First-principles data

compound & symmetry & system & measured & theory & remark & result \\
\hline
PbGeSSe & R3m, No. 160 & - & - & DFT (PBE) & - & calculated smallest direct gap 0.488 eV \\
SrBa2F6 & P-3m1, No. 164 & - & - & SevenNet-l3i5 (machine-learned potential) & - & shear modulus (Hill average) 26.01 GPa; Young's modulus (Hill average) 68.19 GPa; elastic constant C11 92.62 GPa; elastic constant C12 44.11 GPa; elastic constant C13 42.80 GPa; elastic constant C33 96.30 GPa \\
In3Ga3NAs5 & Pm & +0.8% uniaxial strain along [001] & - & PET-OMat-S (machine-learned potential) & - & energy relative to the unstrained cell 0.534 meV/atom; uniaxial stress, positive in tension 0.872 GPa \\
MnZnCl2Br2 & C2/m, No. 12 & - & - & rVV10 & without LO-TO splitting & top optical phonon 232 cm⁻¹ \\
HfTiNi2Sn2 & Pmn21, No. 31 & +3% biaxial strain parallel to (100) & - & PET-MAD-S 1.6 (machine-learned potential) & - & volume 18.6 Å³ per atom \\
Sn3CGe2 & I-4m2, No. 119 & - & - & PBE+D3(BJ)+SOC & doubtful: it includes the strain energy of another functional's geometry & energy of formation 0.45 eV per atom \\
WMoSe4 & P-3m1, No. 164 & +3% biaxial strain parallel to (0001) & Mo0.5W0.5Se2 (monolayer, P63/mmc): optical gap = 1.57 eV (monolayer, 300 K, photoluminescence) & PBE0@PBE & - & calculated band gap 1.78 eV \\
InPO3 & R3m, No. 160 & - & - & rev-vdW-DF2 & - & density 5.398 g/cm³; mean distance to the nearest neighbour 1.685 Å; lattice constant a 5.511 Å; lattice constant c 6.799 Å \\
SnSb7 & R3m, No. 160 & - & - & r2SCAN+D3(BJ) & without LO-TO splitting & top optical phonon 149 cm⁻¹ \\
Sc2InGaO6 & Cm & - & - & DFT (r2SCAN) & - & mean electron mass 0.46 electron masses \\
Ba2CaWS6 & I4/m, No. 87 & -1% biaxial strain parallel to (001) & - & HSE06@PBE & - & calculated smallest direct gap 1.328 eV \\
Sc3Ga3AlN7 & Cm, No. 8 & - & - & DFT (r2SCAN) & - & hole mass (harmonic mean over directions) 0.475 m_e \\